With DD-PBE0, we obtain for Rb2KAu3Bi2 (space group R-3m) a calculated widest DOS gap near the Fermi level EF of 1.472 eV and a calculated energy gap between occupied and unoccupied states of 1.472 eV.
Calculations on the neutral H self-interstitial in Ca2NH (space group Fd-3m, No. 227) (cell size N_atoms = 32) with PBEsol yield a calculated widest DOS gap near the Fermi level EF of 1.982 eV and a calculated energy gap between occupied and unoccupied states of 0.000 eV.
Calculations on ordered Mg0.5Zn0.5O (space group P-421m, No. 113) with PBEsol yield a calculated widest DOS gap near the Fermi level EF of 1.782 eV and a calculated energy gap between occupied and unoccupied states of 1.782 eV. As measured, Mg0.5Zn0.5O (alloy, P63mc) has a band gap of 4.5 eV (film).
With HSE06, we obtain for Sn substituting for Pb in Sr4PbO5 (space group I4) (1 in 4) a calculated widest DOS gap near the Fermi level EF of 3.384 eV and a calculated energy gap between occupied and unoccupied states of 3.384 eV.
Calculations on Rh2O3(II)-type Fe2O3 with HSE06 yield a calculated widest DOS gap near the Fermi level EF of 2.221 eV, a calculated energy gap between occupied and unoccupied states of 2.221 eV and a maximum local spin moment of 4.181 μB. In the lab, Fe2O3 (R-3c) shows a band gap of 2.1 eV (300 K). In the lab, Fe2O3 (α, R-3c) shows an ordered moment of 4.9 μB (for Fe, 4.2 K).
With DD-r2SCANH, we obtain for a Pb-on-Sn substitution (site 1 of 2) in ordered Mg1.5Zn0.5SnO3 (space group Pm, No. 6) (1 out of 4) a calculated widest DOS gap near the Fermi level EF of 3.510 eV and a calculated energy gap between occupied and unoccupied states of 3.510 eV.
Calculations on chalcopyrite AgGaSe2 with MN12-SX yield a calculated widest DOS gap near the Fermi level EF of 1.403 eV and a calculated energy gap between occupied and unoccupied states of 1.403 eV. Measurements on AgGaSe2 (I-42d) find a band gap of 1.83 eV (chalcopyrite, 300 K).
With PBEsol, we obtain for a Sb-on-C substitution in AcCN2F (space group P21/m, No. 11) (1 out of 6) (remark: doubtful) a calculated widest DOS gap near the Fermi level EF of 1.435 eV.